Computed values

compound & symmetry & system & method & remark & result & experiment \\
\hline
hexagonal Co₂CO & P6̄m2 & lattice parameters set to Cr₂CO values & DFT-PBE & - & mean density of states in a window of roughly ±0.2 eV centred on EF 0.939 states/eV per atom; average band velocity magnitude at EF 1.783 10⁵ m/s; degree of spin polarisation around EF -83.99 %; max. atomic spin moment ms 0.997 μB & - \\
rhombohedral HfZrCN & R3m & - & TPSS & - & mean density of states in a window of roughly ±0.2 eV centred on EF 0.242 states/eV per atom; average band velocity magnitude at EF 8.535 10⁵ m/s & - \\
cubic AlCu & Pm3̄m & initialized in the CsCl-type phase & DFT-PBE & - & mean density of states in a window of roughly ±0.2 eV centred on EF 0.347 states/eV per atom; average band velocity magnitude at EF 9.031 10⁵ m/s & - \\
trigonal SnSeTe & P3m1 & - & DFT-PBE & - & mean density of states in a window of roughly ±0.2 eV centred on EF 0.508 states/eV per atom; average band velocity magnitude at EF 7.223 10⁵ m/s & - \\
rhombohedral Co₂NF & R3m & - & DFT (r2SCAN) & doubtful & mean density of states in a window of roughly ±0.2 eV centred on EF 0.310 states/eV per atom; degree of spin polarisation around EF -7.31 % & - \\
orthorhombic LaNiAl₂ & Cmmm & under biaxial strain of -0.75% in the (001) plane & vdW-DF-cx & doubtful: the k-mesh, or the interpolation on it, may be too coarse & mean density of states in a window of roughly ±0.2 eV centred on EF 0.786 states/eV per atom & - \\
monoclinic BiSbTe₄ & C2/m & - & DFT-PBE & - & mean density of states in a window of roughly ±0.2 eV centred on EF 0.551 states/eV per atom & - \\
1T-RhTe2 & P-3m1 & -1.2% biaxial strain in the (0001) plane & DFT-PBEsol & - & mean density of states in a window of roughly ±0.2 eV centred on EF 0.519 states/eV per atom; average band velocity magnitude at EF 6.563 10⁵ m/s; strain-induced change in total energy 2.876 meV/atom; ⟨σ∥⟩ (tension positive) -1.722 GPa & - \\
cubic NaBaNbBiO₆ & F4̄3m & at p = 12 GPa & DFT-PBEsol & - & mean density of states in a window of roughly ±0.2 eV centred on EF 0.166 states/eV per atom & - \\
ThV2H2 & P6/mmm & - & DFT (r2SCAN) & - & mean density of states in a window of roughly ±0.2 eV centred on EF 0.852 states/eV per atom & - \\
IrCoNiAl & F-43m & - & DFT-PBE & - & mean density of states in a window of roughly ±0.2 eV centred on EF 0.765 states/eV per atom; average band velocity magnitude at EF 2.549 10⁵ m/s; max. atomic spin moment ms 1.326 μB; directionally averaged bare plasma frequency 4.414 eV; (ρλ)_avg over directions 11.41 10⁻¹⁶ Ω m² & - \\
MgN2 & I4/mmm & - & PBE+D3(BJ) & - & mean density of states in a window of roughly ±0.2 eV centred on EF 0.510 states/eV per atom; average band velocity magnitude at EF 4.242 10⁵ m/s & - \\
tetragonal Cu₂ScPd & P4/mmm & - & revTPSS & - & mean density of states in a window of roughly ±0.2 eV centred on EF 0.818 states/eV per atom; average band velocity magnitude at EF 3.155 10⁵ m/s & - \\
alpha-Fe & - & - & DFT-PBE & - & mean density of states in a window of roughly ±0.2 eV centred on EF 0.964 states/eV per atom; average band velocity magnitude at EF 3.931 10⁵ m/s; degree of spin polarisation around EF 47.49 %; Voigt–Reuss–Hill shear modulus 87.90 GPa; VRH-averaged elastic modulus E 228.9 GPa; elastic modulus C11 276.2 GPa & shear modulus = 81.6 GPa (293 K, soft), Young's modulus = 211.4 GPa (293 K, soft), C11 = 237 GPa (α, bcc, single crystal, 298 K) \\
monoclinic RuPdNi₂Ge₄ & Pm & under biaxial strain of +1.5% in the (001) plane & DFT (LDA) & - & mean density of states in a window of roughly ±0.2 eV centred on EF 0.393 states/eV per atom & - \\
hexagonal Tl₃Al & P6̄m2 & at p = 1 GPa & DFT-PBE & doubtful & mean density of states in a window of roughly ±0.2 eV centred on EF 0.337 states/eV per atom & - \\
B1 ScSb & - & - & DFT-PBE & - & mean density of states in a window of roughly ±0.2 eV centred on EF 0.180 states/eV per atom; average band velocity magnitude at EF 6.593 10⁵ m/s & - \\
orthorhombic TiNbSi₄ & Amm2 & under biaxial strain of -4.5% in the (001) plane & DFT (LDA) & - & mean density of states in a window of roughly ±0.2 eV centred on EF 0.482 states/eV per atom & - \\
cubic Mn & Im3̄m & at p = 6 GPa & SCAN & - & mean density of states in a window of roughly ±0.2 eV centred on EF 1.616 states/eV per atom; average band velocity magnitude at EF 3.065 10⁵ m/s; degree of spin polarisation around EF 56.59 %; max. atomic spin moment ms 0.855 μB & Mn (I-43m) at ambient pressure: ordered moment = 1.7 μB (for Mn) \\
rhombohedral CdMnSeTe & R3̄m & - & DFT (LDA) & - & mean density of states in a window of roughly ±0.2 eV centred on EF 0.511 states/eV per atom; degree of spin polarisation around EF 2.31 %; max. atomic spin moment ms 3.504 μB & - \\
tetragonal RbCuMnN₂ & P4̄m2 & at p = 6 GPa & DFT (LDA) & - & mean density of states in a window of roughly ±0.2 eV centred on EF 0.682 states/eV per atom; degree of spin polarisation around EF 19.74 %; max. atomic spin moment ms 2.189 μB & - \\
Ru & - & - & BLYP & - & mean density of states in a window of roughly ±0.2 eV centred on EF 0.899 states/eV per atom; average band velocity magnitude at EF 6.339 10⁵ m/s & - \\
Nb4VC2N3 & P-6m2 & - & DFT (r2SCAN) & - & mean density of states in a window of roughly ±0.2 eV centred on EF 0.467 states/eV per atom & - \\
hexagonal CuIn₂SnO₆ & P6̄m2 & - & DFT (r2SCAN) & - & mean density of states in a window of roughly ±0.2 eV centred on EF 0.096 states/eV per atom; degree of spin polarisation around EF -50.81 %; max. atomic spin moment ms 0.708 μB & - \\